crystal & symmetry & system & method & remark & result & measured \\
\hline
HfTe & R-3m & (0001)-oriented surface & r2SCAN+rVV10 & - & electron work function 5.1 eV & - \\
InAl3Te4 & P63mc & - & hybrid DFT (HSE06) & - & theoretical VBM–CBM gap 1.4 eV & - \\
Ba2PtCu & R3m & - & DFT (r2SCAN) & - & ρ 5.99 g/cm³; E_compound − E_competing phases 49 meV/atom; cohesive energy 3.91 eV/atom; electronic DOS g(E_F) 0.94 per eV per atom & - \\
HfNF & P21/c & - & hybrid DFT (HSE06) & - & theoretical VBM–CBM gap 3.7 eV & - \\
Ra2Ti3Ta4O18 & P21/c & - & hybrid DFT (HSE06) & - & theoretical VBM–CBM gap 4.5 eV & - \\
In3SbTe2 & Immm & (010)-oriented surface & RPBE & - & γ_surf 0.1 J m⁻² & - \\
LaLu7Bi8O32 & I4 & (001)-oriented surface & DFT (r2SCAN) & - & γ_surf 1.1 J m⁻² & - \\
Ti8GaC4 & I4/m & S_i center & DFT (r2SCAN) & - & single-atom sulfur binding energy in the host 1.48 eV; excess volume of the cell with one added S atom over the pristine cell 16.5 Å³; net spin moment change of the simulation cell after inserting one sulfur atom 0.00 μ_B & - \\
Ni2Fe3Nb(PO4)6 & R3 & - & r2SCAN+U & the magnetic order is undecided & maximum local moment m_max 4.02 μ_B; magnetisation μ_0M 0.03 T; energy change from FM to the most stable non-FM ordering -10 meV per magnetic atom & - \\
LiNbO3-type ZnTiO3 & - & In_Ti center & the study of a defect (r2SCAN, against HSE06's band edges, with one trapped carrier's self-interaction removed) & - & defect formation energy E_f (E_F at midgap, most favorable chemical potentials) 0.44 eV & - \\
Cu6MoO8 & Pm-3 & - & DFT (r2SCAN) & - & heat of formation -0.9 eV/atom & - \\
Cu2ZnGeTeSe3 & Cm & - & r2SCAN+rVV10 & - & bulk modulus B_0 67 GPa & - \\
HgTeO3 & P-1 & - & DFT (r2SCAN) & - & heat of formation -0.8 eV/atom & HgTeO3 (phase not stated): formation enthalpy -441.62 kJ/mol \\
TiNbB3 & Cmcm & (010)-oriented surface & RPBE & on (010), next to Nb & RPBE activation energy for NH3* dissociation 0.55 eV; RPBE energy of the NH3 dissociation transition state relative to the gas-phase molecule and clean surface -0.24 eV; final-state energy E_FS for NH3 dissociation (adjacent fragments, RPBE) -1.97 eV & - \\
Cu2Al2Te3Se & C2 & - & DD-r2SCANH with spin-orbit coupling & - & theoretical VBM–CBM gap 2.0 eV & - \\
SrGa2Br6 & P42/m & - & DFT (r2SCAN) & - & E_ST (electron) 1.11 eV; electron polaron level below the CBM 2.47 eV; self-trapping energy of a metal- or metalloid-centered electron polaron 1.11 eV & - \\
Sr7Al16GeSi16O64 & P-3 & no spin & DFT (r2SCAN) & - & ρ 3.05 g/cm³; cohesive energy 6.37 eV/atom & - \\
LiSCN & Pnma & - & DFT (r2SCAN) & - & G-modulus 13 GPa; Young's modulus E 32 GPa & - \\
β-Co & - & - & r2SCAN+rVV10 & - & bulk modulus B_0 219 GPa & bulk modulus 182 GPa (300 K) \\
Y4Rh9Si5 & R-3m & (0001)-oriented surface & DFT (r2SCAN) & - & r²SCAN adsorption energy of H -0.67 eV; r²SCAN adsorption energy of S -2.784 eV; r2SCAN adsorption energy of H relative to that of S 2.11 eV & - \\
CaRuO4 & P-1 & - & DFT (r2SCAN) & - & volume per atom 13 A^3/atom & - \\
P4O7 & P21/c & - & r2SCAN+rVV10 & - & volume per atom 14 A^3/atom & volume 15.12 Å³/atom (diffraction) \\
ZnBe2Te3 & Cc & - & hybrid DFT (HSE06) & - & theoretical min. direct gap 3.15 eV & - \\
Lu4Hf3O12 & P-1 & - & r2SCAN+U ΔSCF, scaled to measurement & - & estimated lowest 4f→5d absorption energy of Ce³⁺ 2.76 eV & - \\
Sr3LaMg8(PO4)8 & P3 & - & PBE0 & - & theoretical VBM–CBM gap 1.6 eV & - \\
Lu7Nb8CrC16 & P-1 & - & DFT (r2SCAN) & - & heat of formation -0.6 eV/atom & - \\
ScMgGa2 & P4/mmm & (100)-oriented surface & DFT (r2SCAN) & on the MgGa side of (100), nearest to Ga & DFT-r2SCAN reaction barrier for H2 dissociation starting from the free molecule and clean surface 0.532 eV; r2SCAN TS energy for H2 dissociation relative to the gas-phase molecule and clean surface 0.53 eV & - \\
SnO & Pmn21 & Li on Sn's site & r2SCAN+rVV10, against HSE06's band edges & - & donor depth below E_c 2.05 eV & - \\
Ge2As2Te5 & P-3m1 & - & HSE06+D3 & - & magnetic moment 0.0 Bohr magnetons per atom & - \\
CuTa2Te4 & P21/m & - & DFT-PBEsol & - & bulk modulus B_0 71 GPa & - \\
Ba7Ru16VO48 & P31m & - & DFT (r2SCAN) & the magnetic order is undecided & magnetic moment 0.0 Bohr magnetons per atom & - \\
FeRhAs4 & P2/m & - & DFT (r2SCAN) & - & heat of formation -0.3 eV/atom & - \\